DFT results

[PBEsol] wurtzite gallium nitride: static εr = 10.4 [expt.: static permittivity = 8.9 (wurtzite, 298 K)]
[LDA] fluorite magnesium fluoride: static εr = 8.7 [expt.: MgF2 (P42/mnm): static permittivity = 5.29 (at 300 K, by the two-fluid substitution method, on a polycrystal)]
[PBE] hafnium silicate (space group P2₁/m, #11): static εr = 13.2 [expt.: HfSiO4 (amorphous): static permittivity = 11]
[PBE] BaAlSiH (space group P3m1, #156), (0001) in-plane biaxial strain of -0.5% (remark: doubtful): static εr = 19.6
[PBEsol] RbLaS2 (space group R-3m): static εr = 12.6
[PBEsol] ZnGeN2 (space group R-3m) (remark: doubtful): static εr = 58.0
[PBEsol] CuAlTi₂O₆ (space group R3, #146), (0001) in-plane biaxial strain of -1.5% (remark: doubtful): static εr = 26.6
[PBE] KSrCO₃F (space group P6̄m2, #187), +3% biaxial strain in (112̄0), no Poisson relaxation: static εr = 14.6
[PBEsol] Ba₂HfZrO₆ (space group P4/mmm, #123), -1.5% [110] uniaxial strain, lateral dimensions fixed: static εr = 50.5
[PBEsol] NaScO2 (space group I41/amd), at 6 GPa (remark: doubtful): static εr = 26.1
[PBEsol] tantalum pentoxide (space group Pbam, #55), (001) in-plane biaxial strain of -1%: static εr = 12.7 [expt.: unstrained Ta2O5 (amorphous): static permittivity = 25]
[PBEsol] Cu2ScAlO4 (space group P-3m1): static εr = 11.4
[PBE] InGaO₃ (space group R32, #155): static εr = 15.8
[PBEsol] Zn2SSe (space group R3m): static εr = 9.6
[PBEsol] MgZn₃O₄ (space group P3m1, #156), +2% biaxial strain in (0001), no Poisson relaxation (remark: doubtful): static εr = 9.7
[PBE] InBN2 (space group R3m) (remark: doubtful): static εr = 76.6